When HfZrSi2O8 (P2, #3) is calculated with r²SCAN, the crystallographic density Dx is 6.311 g cm⁻³, the average distance from each atom to its closest neighbor is 1.811 angstrom, the lattice parameter a is 4.477 angstrom, the length of lattice vector b is 5.400 angstrom, the lattice parameter c is 4.939 angstrom and the lattice parameter β (conventional cell) is 90.53 °.
In experiments on unstrained HfN (Fm-3m), the volume is 11.53 Å³/atom (diffraction). We ran PW91 on B3 hafnium mononitride (+1.2% biaxial strain in the (001) plane) and found that its cell volume per atom is 15.0 A^3/atom.
We ran MACE-MPA-0 (machine-learned potential) on CaIn2Si2O8 (P-3c1, #165) and found that its polycrystalline shear modulus in the Voigt-Reuss-Hill approximation is 26.32 GPa, its VRH Young's modulus is 71.41 GPa, its elastic stiffness c11 is 128.5 GPa, its elastic stiffness c12 is 69.30 GPa, its elastic stiffness c13 is 60.45 GPa and its elastic stiffness c33 is 112.1 GPa.
When K3FeF6 (Fm-3m, #225) is calculated with PBEsol, the net spin moment is 0.50 μB/atom.